DFT results

[HSE06+D3(BJ)] TaNbSe [I4mm] (remark: doubtful: it includes the strain energy of another functional's geometry): energy relative to the P4mm order with 54% unlike pairs = -15.32 meV/atom
[r²SCAN] Pd8W [I4/mmm, tetragonal], +2.4% shear deformation between [100] and [001]: mean distance to the nearest neighbour = 2.694 Å, shortest distance from W to its first shell of neighbours = 2.706 Å, longest distance from W to its first shell of neighbours = 2.747 Å
[SevenNet-l3i5 (machine-learned potential)] Ti2NbMoCo4Al4 [Cm]: shear modulus (Hill average) = 32.95 GPa, Young's modulus (Hill average) = 92.31 GPa, Poisson's ratio (Hill average) = 0.401, longitudinal speed of sound in a polycrystal = 5.610 km/s, transverse speed of sound in a polycrystal = 2.282 km/s, elastic Debye temperature = 321.1 K
[PBEsol] C15 Co2Y, (111) in-plane biaxial strain of -0.8%: volume = 14 Å³/atom; vs expt.: unstrained Co2Y (Fd-3m): volume 15.65 Å³/atom (diffraction)
[r2SCAN-L] Al6CoCu2Ir [P-3m1, trigonal], P-3m1 ordering, 0% unlike pairs (remark: doubtful: it includes the strain energy of another functional's geometry): energy relative to the P3m1 order = -1.045 meV/atom
[revTPSS] ilmenite-type zinc metatitanate [R-3, rhombohedral], +0.5% [0001] uniaxial strain: mean electron mass = 2.84 m_e
[LDA] Pt3W [P4/mmm, tetragonal] (remark: doubtful: it includes the strain energy of another functional's geometry): energy of formation = -0.2 eV/atom
[optB88-vdW] AlNNb2 [P63/mmc, hexagonal]: theoretical band gap = 0.0 eV
[PBEsol+SOC] rocksalt neptunium monotelluride: theoretical band gap = 0.0 eV
[vdW-DF-C09] ordered Mg0.5Cd0.5Cl [C2/m, monoclinic]: theoretical smallest direct gap = 1.184 eV
[PBEsol] Hf3Co8Cu [R3m]: energy of formation = -0.3 eV/atom
[HSE06] ordered ZnS0.75Te0.25 [R3m, rhombohedral], at 2 GPa: change in volume = -2.548 %